DFT results

Ba2OTe (P4/nmm), (001) biaxial strain, ε = -3% by rSCAN → onset of strong absorption (10 per μm) 3.207 eV, reflectance at 589 nm 18.56 %, refractive index at 589 nm 2.514, extinction coefficient at 589 nm 0.008, refractive index at 193 nm 2.099, extinction coefficient at 193 nm 1.668
CsCl-type CsBr (Pm-3m) by DFT-HSE06 (remark: doubtful) → hole mass (harmonic mean over directions) 1.329 m_e
FeBi3O7 (C222_1) by DFT-r2SCAN (remark: not the ground state) → density of states within about 0.4 eV of the Fermi level 0.261 states/eV per atom, spin polarisation near the Fermi level 33.61 %, largest spin moment on one atom 2.992 μB
Ti2PtSiGe (Immm) by PET-OMat-S (machine-learned potential) → volume 15.5 Å³ per atom
Ca3V2O8 (C2/m) by DFT-HSE06 → calculated smallest direct gap 5.303 eV [expt.: Ca3V2O8 (R3c): optical gap 3.5 eV (fundamental absorption boundary, optical absorption)]
Zr2PtS6 (C2/m), pressurized to 6 GPa by HISS (remark: doubtful) → mean electron effective mass 0.67 electron masses
InBi (C2/m) by DFT-PBEsol → density of states within about 0.4 eV of the Fermi level 0.433 states/eV per atom
Fe2Co5Ni2Si (P4/mmm) by DFT-PBEsol (remark: doubtful) → formation energy 0.03 eV per atom
USb2 (P4/nmm), +1.5% uniaxial deformation along [100] by vdW-DF-cx+SOC (remark: doubtful: the run may have ended in a false, metastable or unconverged electronic or spin state) → largest spin moment on one atom 1.319 μB, largest orbital moment on one atom, in size 2.056 μB [expt.: unstrained USb2 (P4/nmm): ordered moment 1.88 μB (for U)]
CuS (C2/m) by DFT-HSE06 → density of states within about 0.2 eV of the Fermi level 0.243 states/eV per atom, mean Fermi velocity 6.093 10⁵ m/s
SrCu3Al2 (P6/mmm) by DFT-PBEsol → calculated band gap 0.00 eV
Sr3MnO (Pm-3m) by DFT-HSE06 → calculated band gap 0.00 eV